Simulation summary

formula; space group; system; functional; remark; result; measured
VHfS2Se2; No. 12; -; rVV10; -; frequency of the lowest Γ-point optical mode (negative values denote imaginary frequencies) 51.05 cm^-1; -
FeInB2O6; No. 148; -; vdW-DF; not the ground state; maximum site-projected spin moment 4.095 Bohr magnetons; -
SnAuNi2; No. 139; (101) surface, 8.8 Å film; hybrid DFT (HSE06); -; workfunction 4.7 eV; -
Sc2Te3; Immm; (010) surface, 11.5 Å film; HISS; doubtful: it includes the strain energy of another functional's geometry; surface formation energy 0.3 J/m2; -
GaZr2Y; No. 63; (110) surface, 12.5 Å film; r2SCAN+SOC; -; surface formation energy 1.6 J/m2; -
AlCuCa; No. 62; -; DFT (r2SCAN); -; calculated energy band gap 0.0 eV; -
ZnPt2Si; No. 11; -; DFT (r2SCAN); -; "lattice parameter a 5.476 Å; cell length b 3.579 Å; c-axis length 6.459 Å; density ρ 12.69 g/cc; mean nearest-neighbour (NN) spacing 2.463 Å; Si–neighbour distance averaged over the 6 closest atoms 2.431 Å"; -
Pb3Mg2Se3TeS; No. 44; -; PET-OMat-S (machine-learned potential); -; atomic volume 27 Å3/atom; -
As2O3 (arsenic trioxide); No. 5; -; SevenNet-l3i5+D3(BJ) (machine-learned potential); -; atomic volume 17 Å3/atom; As2O3 (P21/c): volume 16.34 Å³/atom (298 K, diffraction)
TiNbPdZn; P4mm; (110) surface, 4.0 Å film; HISS+SOC; doubtful: it includes the strain energy of another functional's geometry; surface formation energy 1.9 J/m2; -
ZnBa2N2; No. 139; neutral Ba interstitial, 25-atom cell; PBE0; -; "calculated max. energy gap near EF 1.098 eV; calculated highest occupied to lowest unoccupied eigenvalue gap 0.000 eV"; -
Mg2SSe; Pmmn; -; PET-OMAD-S (machine-learned potential); -; atomic volume 19 Å3/atom; -
IrCa2Sr; No. 63; neutral Sr-on-Ca antisite, 24-atom cell; DFT (r2SCAN); -; "average outward displacement of the defect's nearest neighbors 0.040 Å; largest displacement of a host atom 0.057 Å"; -
Ti2Pt3; Cmcm; (010) surface, 7.1 Å film; DFT (PBEsol); -; surface formation energy 1.7 J/m2; -
AuLaSi; No. 63; -; hybrid DFT (HSE06); -; calculated energy band gap 0.0 eV; -
Ni4MnCr; No. 38; -; DFT (r2SCAN); doubtful; "DOS near EF (about ±0.4 eV) 1.063 states/eV per atom; near-EF spin polarization -27.84 %; maximum site-projected spin moment 3.217 Bohr magnetons"; -